## Cs<sub>2</sub>SnBr<sub>4</sub>I<sub>2</sub> [I4/mmm]
r²SCAN results
formation energy from the elements: -1.45 eV atom⁻¹

## Fr<sub>2</sub>BaCl<sub>4</sub> [I4/mmm]
r²SCAN results
formation energy from the elements: -2.45 eV atom⁻¹

## BaTaN<sub>2</sub> [R-3m]
optB88-vdW results
formation energy from the elements: -1.15 eV atom⁻¹

## TaW2Mo [Imm2]
PBEsol results
bulk modulus K: 284 GPa

## HfZr<sub>3</sub>Ge<sub>2</sub>N<sub>2</sub> [P3m1]
r²SCAN results
volume per atom: 15.7 Å3/atom

## Ta<sub>2</sub>VN<sub>3</sub> [Amm2]
HISS+SOC results
D(E) averaged from about 0.2 eV below to about 0.2 eV above E<sub>F</sub>: 0.029 states/eV per atom

## Ga<sub>4</sub>Al<sub>2</sub>AsSb<sub>5</sub> [P3m1]
r²SCAN+rVV10+SOC results
volume per atom: 27.7 Å3/atom

## Cu<sub>3</sub>Sn<sub>4</sub> [C2/m], +3.38% shear strain between [100] and [010]
r²SCAN results
average nearest-neighbor distance: 2.659 Å
shortest Cu nearest-neighbour distance: 2.648 Å
largest Cu–ligand distance in the first coordination shell: 2.857 Å

## HfSe [I4<sub>1</sub>md], on the lattice of HfS
PET-OMat-S (machine-learned potential) results
lowest q = 0 optical phonon frequency ν<sub>opt</sub> (minus sign if imaginary): 125.4 1/cm

## Mg<sub>7</sub>Ga [P-6m2]
BEEF-vdW results
formation energy from the elements: -0.03 eV atom⁻¹

## V<sub>2</sub>PdAsS<sub>4</sub> [P-3m1]
r²SCAN+SOC results
D(E) averaged from about 0.2 eV below to about 0.2 eV above E<sub>F</sub>: 0.476 states/eV per atom

## MgCdHgS<sub>3</sub> [Cm]
HSE06 results
calculated minimum direct band gap: 2.137 eV

## Sr<sub>2</sub>InO<sub>4</sub> [I4/mmm]
HSE06 results
remark: without LO-TO splitting
highest phonon wavenumber at q = 0 (without LO–TO splitting): 695 1/cm

## PbB<sub>2</sub>ZrS<sub>5</sub>O [P1]
LDA results
volume per atom: 19.0 Å3/atom

## NICl [P-1]
r²SCAN+D3(BJ) results
a-axis length: 4.217 Å
lattice parameter b: 6.646 Å
lattice parameter c: 7.320 Å
crystallographic density D<sub>x</sub>: 3.087 g/cc
average nearest-neighbor distance: 2.077 Å
mean interatomic distance between iodine and its 2 nearest neighbouring atoms: 2.570 Å

## CuCN (copper cyanide) [R3m], on the lattice of AgCN
revM06 results
calculated minimum direct band gap: 6.761 eV

## TiSn3O8 [C222]
r²SCAN results
mean interatomic distance between tin and its 6 nearest neighbouring atoms: 2.061 Å

## CdSnTeO6 [P312]
BEEF-vdW results
single-crystal elastic constant C13: 51.97 GPa
single-crystal elastic constant C33: 110.5 GPa
single-crystal elastic constant C44: 28.63 GPa
ν (Hill average): 0.313
longitudinal acoustic velocity (polycrystalline average): 5.066 km/s
polycrystalline transverse sound velocity: 2.644 km/s

## TiMoGe [P4/nmm]
r²SCAN+SOC results
D(E) averaged from about 0.2 eV below to about 0.2 eV above E<sub>F</sub>: 0.766 states/eV per atom

## MoN [P63/mmc], +2.4% biaxial strain in the (10-10) plane
PET-OMAD-S (machine-learned potential) results
volume per atom: 10.1 Å3/atom
observed: unstrained MoN (P63mc): volume = 10.01 Å³/atom (diffraction)

## HfV<sub>2</sub>N<sub>3</sub> [P-6m2]
HSE06 results
volume per atom: 9.4 Å3/atom

## MgSnZn2Te4 [I-4]
r²SCAN+rVV10+SOC results
remark: doubtful
electron band mass: 0.54 m_e

## Hf4AgN2S [P-6m2]
HSE06 results
formation energy from the elements: -1.24 eV atom⁻¹

## SbGa<sub>3</sub>Se<sub>4</sub>S<sub>2</sub> [Cm]
vdW-DF-C09 results
harmonic mean of the directional hole effective masses: 0.960 m_e

## tialite (dialuminium titanium pentaoxide), +2% uniaxial strain along [001]
LDA results
calculated band gap E<sub>g</sub>: 3.01 eV

## CsNaOsO<sub>4</sub> [I-4], -0.5% biaxial strain in the (100) plane
PBEsol results
remark: doubtful
mean clamped-ion dielectric constant: 2.640
direction-averaged n(0): 1.625

## Li<sub>4</sub>RaSb<sub>2</sub> [R-3m], +0.5% biaxial strain in the (0001) plane
HSEsol results
volume per atom: 25.1 Å3/atom

## LaAlSeS [Pm], -1.6% biaxial strain in the (001) plane
PBEsol results
E<sub>strained</sub> − E<sub>unstrained</sub>: 4.807 meV per atom
mean in-plane normal stress in the tension-positive convention: -2.126 GPa

## CdBe3Te4 [R3m]
r²SCAN results
lowest q = 0 optical phonon frequency ν<sub>opt</sub> (minus sign if imaginary): 33.82 1/cm
mean clamped-ion dielectric constant: 7.126
direction-averaged n(0): 2.669
birefringence (n<sub>e</sub> − n<sub>o</sub>): 0.074

## RhGaS [Pmn2<sub>1</sub>], +1% uniaxial strain along [010]
HSE06 results
calculated minimum direct band gap: 1.062 eV
E<sub>strained</sub> − E<sub>unstrained</sub>: 0.966 meV per atom
uniaxial normal stress (compression negative): 1.937 GPa

## Ni<sub>2</sub>AuIn [P4/mmm]
LDA results
D(E) averaged from about 0.2 eV below to about 0.2 eV above E<sub>F</sub>: 0.312 states/eV per atom

## Sc<sub>2</sub>SnC [R-3m]
SevenNet-0 (machine-learned potential) results
lowest q = 0 optical phonon frequency ν<sub>opt</sub> (minus sign if imaginary): 76.48 1/cm